DFT results

* K3(N3)2Cl (P4/mmm, #123): r2SCAN calculated VBM–CBM gap 4.38 eV
* MnZnB4 (Pbam): a learned potential, Reuss's bound at 300 K, on a structure that the potential relaxed and DFT didn't Reuss bulk modulus at 300 K from a machine-learning interatomic potential 168.7 GPa
* beta-strontium bromide (Fm-3m, #225): r2SCAN net magnetization 0.00 μ_B/atom
* Nb2MoAl (P4_2/mmc, #131): r2SCAN mass per unit volume 7.72 g cm⁻³, density of states at the Fermi level 0.97 per eV per atom
* Sr2In (P63/mmc): r2SCAN, for the best-conducting or the mean polarisation (remark: above a zero of ε1 at 1.10 eV that is too damped to count) lowest plasmon energy (best-conducting or mean polarization) 2.92 eV
* CsNbO3 (cesium niobate) (C2/m, #12): r2SCAN V/N 17.8 Å3/atom [measured: CsNbO3 (P21/c): volume = 18.67 Å³/atom (diffraction)]
* Li2Zr2NbN4 (R-3m, #166): PBEsol mass per unit volume 6.10 g cm⁻³, density of states at the Fermi level 0.25 per eV per atom
* Hg3MoO6 (R3m): r2SCAN+D4 mass per unit volume 8.20 g cm⁻³
* Mg4ScPS4 (P4_2/m, #84): HSE06 calculated VBM–CBM gap 1.47 eV
* NaNbS2 (P-6m2, #187): HSE06 calculated VBM–CBM gap 1.02 eV
* Cu(AsF6)F (Imma, #74): HSE06 calculated min. direct gap 5.00 eV
* AuSiP (R3m, #160): DD-r2SCANH with spin-orbit coupling lowest direct band-to-band transition energy minus band gap in DD-r2SCANH 0.06 eV
* Hg2MoO4·H2O (P2_1, #4): r2SCAN mass per unit volume 6.16 g cm⁻³, signed distance to the hull of all other phases (positive above) 32 meV per atom, cohesive energy 3.79 eV atom⁻¹
* KAgAl2Cl8 (I-4, #82): HSE06 calculated VBM–CBM gap 5.19 eV
* Sc2FePd (Fm-3m): r2SCAN V/N 17.0 Å3/atom
* As2Se3 (arsenic triselenide) (R-3m, #166): r2SCAN+rVV10 V/N 23.1 Å3/atom [measured: As2Se3 (P21/c): volume = 25.62 Å³/atom (diffraction)]